Calculated properties

## CsSe₃ in P1̄, no. 2, +2.4% uniaxial strain along [001]
PET-OMat-S+D3(BJ) (machine-learned potential) results
cell volume per atom: 34 Å^3/atom

## Pt₄CuZn₃ in I4/mmm, no. 139, +3% biaxial strain in the (110) plane
r²SCAN results
cell volume per atom: 15 Å^3/atom

## Y₂MnNi₄P₃ in P4̄m2, no. 115
r²SCAN results
cell volume per atom: 14 Å^3/atom

## silver tricyanomethanide (AgC₄N₃) in Ima2, no. 46, +1.6% biaxial strain in the (010) plane
rev-vdW-DF2 results
cell volume per atom: 15 Å^3/atom

## Mg₂AlBiO₆ in R3, no. 146
PBEsol results
cell volume per atom: 11 Å^3/atom

## GdAgOS in P4/nmm, no. 129
r²SCAN results
cell volume per atom: 17 Å^3/atom

## Sc2SbTe in Pmmn
optB88-vdW results
cell volume per atom: 26 Å^3/atom

## Li2CdSiSe4 in I-42m
SevenNet-0 (machine-learned potential) results
cell volume per atom: 25 Å^3/atom

## magnesium metasilicate post-perovskite, at 1.5 GPa
PBEsol results
cell volume per atom: 8 Å^3/atom
measured: MgSiO3 (Pbca) at ambient pressure: volume 10.42 Å³/atom (diffraction)

## BaAu2Bi2 in P21/m
PBEsol results
cell volume per atom: 28 Å^3/atom

## TaTiCo₂ in P4/mmm, no. 123, -4.5% uniaxial strain along [001]
r²SCAN results
cell volume per atom: 13 Å^3/atom

## C₄H₇I₂NS₂ in Cc, no. 9
PBEsol results
cell volume per atom: 15 Å^3/atom
measured: volume 15.58 Å³/atom (293 K, diffraction)